| Formula | Space group | Case | experiment | Theory | Remark | Result |
|---|---|---|---|---|---|---|
| rhombohedral CsKO | #160 | - | - | DFT (PBEsol) | - | elastic constant C44 1.43 GPa; Hill-averaged Poisson ratio 0.243 |
| tetragonal La2YGe | #123 | - | - | PET-OMAD-S (machine-learned potential) | - | ΔH_f -0.5 eV per atom |
| Mg2CuGaSe4 | I-42m | - | - | DFT (PBEsol) | - | effective mass of electrons 0.12 mₑ |
| triclinic PdSe2Br6 | #2 | at 4 GPa | - | HSE06+D3 | without LO-TO splitting | maximum zone-center phonon frequency (no LO-TO splitting) 305 1/cm |
| orthorhombic Zn3Se2Te | #21 | - | - | DFT (PBEsol) | - | calculated smallest direct gap 1.013 eV |
| orthorhombic Ni3InSn2 | #65 | - | - | optB88-vdW | - | N(E) within ~0.4 eV of E_F 0.427 states/eV per atom |
| tetragonal BeO | #136 | biaxial ε_∥ = +1%, (110) plane | unstrained BeO (P42/mnm): volume = 6.97 Å³/atom (diffraction) | r2SCAN+rVV10 | - | atomic volume 7 Å3/atom |
| rhombohedral VTa4 | #166 | - | - | r2SCAN meta-GGA | - | e-ph resistivity at room temperature (I ∥ ab) 27.27 μΩ cm; 300 K lattice-scattering resistivity along c 24.29 μΩ cm; total EPC strength λ 1.087; electron mean free path at room temperature 2.284 nm |
| Sr3Ag2Mg2P4 | P-3m1 | +1% biaxial strain in the (10-10) plane | - | r2SCAN meta-GGA | - | c 15.73 Å; mass density 4.147 g/cm^3; mean NN distance 2.744 Å; shortest bond length from Sr to its first coordination sphere 3.166 Å; maximum first-shell bond length around strontium 3.705 Å; relative change in the (10-10) interplanar spacing -0.526 % |
| trigonal Ga5Al3TeSe7 | #156 | biaxial ε_∥ = -2.25%, (0001) plane | - | r2SCAN+D3(BJ) | without LO-TO splitting | maximum zone-center phonon frequency (no LO-TO splitting) 469 1/cm |
| cubic LaWF6 | #225 | - | - | r2SCAN meta-GGA | without LO-TO splitting | maximum zone-center phonon frequency (no LO-TO splitting) 552 1/cm |
| trigonal Ti5NbAl2C4 | #156 | - | - | SevenNet-l3i5 (machine-learned potential) | without LO-TO splitting | maximum zone-center phonon frequency (no LO-TO splitting) 683 1/cm |
| monoclinic Mg2CuI6 | #12 | - | - | r2SCAN+rVV10 | - | N(E) within ~0.2 eV of E_F 0.716 states/eV per atom |
| tetragonal Mg2LaY3 | #123 | - | - | DFT-LDA | doubtful: it includes the strain energy of another functional's geometry | mixing enthalpy with respect to P4/mmm MgLa2 and P4/mmm MgY2 -4.364 meV atom⁻¹ |
| cubic ScCu4Al | #216 | - | - | AM05 | - | N(E) within ~0.2 eV of E_F 0.177 states/eV per atom |
| double perovskite Ca3WO6 | - | applied [100]–[010] shear of +0.75% | unstrained Ca3WO6 (P21/c): band gap = 3.6 eV (powder, diffuse reflectance) | HSE06 hybrid DFT | - | calculated energy band gap 4.7 eV |
| cubic Hf2MoPt | #225 | - | - | DFT (PBEsol) | - | N(E) within ~0.2 eV of E_F 0.342 states/eV per atom; average v_F 4.642 10⁵ m/s |
| SnSi4C5 | I-4m2 | - | - | HSE06 hybrid DFT | - | calculated smallest direct gap 2.099 eV |
| monoclinic InAl4P5 | #8 | - | - | r2SCAN meta-GGA | - | mass density 2.921 g/cm^3; mean NN distance 2.384 Å; a-axis lattice constant 13.03 Å; cell parameter along the b axis 3.930 Å; c 9.630 Å; conventional unit cell angle β 119.5 deg |
| orthorhombic Mg2ZrO4 | #55 | - | - | HSE06 hybrid DFT | - | calculated energy band gap 5.5 eV |
| rhombohedral Sc2InC | #160 | - | - | DFT (PBEsol) | - | atomic volume 18 Å3/atom |
| orthorhombic CsRb2LiF4 | #44 | - | - | PBE0 | without LO-TO splitting | maximum zone-center phonon frequency (no LO-TO splitting) 361 1/cm |
| hexagonal RbC | #189 | - | - | r2SCAN+D4 | - | lowest optical-branch frequency at the BZ center (negative for an imaginary mode) -38.82 1/cm; average high-frequency dielectric constant 2.649; direction-averaged n(0) 1.628; birefringence Δn (n_e − n_o) 0.088 |
| wurtzite InN | P63mc | +3.6% shear strain between [1-100] and [11-20] | unstrained InN (P63mc): band gap = 0.7 eV (photoluminescence) | HSE06 hybrid DFT | - | calculated smallest direct gap 0.607 eV |
| tetragonal MnCu2Ga | #123 | - | - | DFT (PBEsol) | not the ground state | bulk modulus K 149 GPa |
| cubic V3In | #223 | - | - | MS-PBEl | - | atomic volume 15 Å3/atom |
| α-SnS | - | biaxial ε_∥ = -1.5%, (001) plane | - | HSE06 hybrid DFT | - | lowest optical-branch frequency at the BZ center (negative for an imaginary mode) 40.78 1/cm |
| tetragonal Ag4TiS4 | #121 | - | - | HSE06 hybrid DFT | - | ω_max(Γ) of the simulation cell 388.2 1/cm |
| rhombohedral Pd3InSnBi | #146 | - | - | HSE06 hybrid DFT | - | N(E) within ~0.2 eV of E_F 0.335 states/eV per atom |
| cubic HfTaNbIr | #216 | - | - | HSEsol+SOC | - | atomic volume 17 Å3/atom |
| orthorhombic Ba2MgInZn2Ga4 | #21 | under biaxial strain of -1.5% in the (001) plane, other dimensions fixed | - | r2SCAN meta-GGA | doubtful | N(E) within ~0.2 eV of E_F 0.398 states/eV per atom |
| zinc-blende BP | F-43m | -1% uniaxial strain along [110] | BP (F-43m): smallest direct gap = 4.25 eV (film, photo- and electroreflectance) | PBE0 | - | calculated smallest direct gap 4.899 eV; strain-induced change in total energy 1.584 meV atom⁻¹; uniaxial normal stress (compression negative) -4.202 GPa |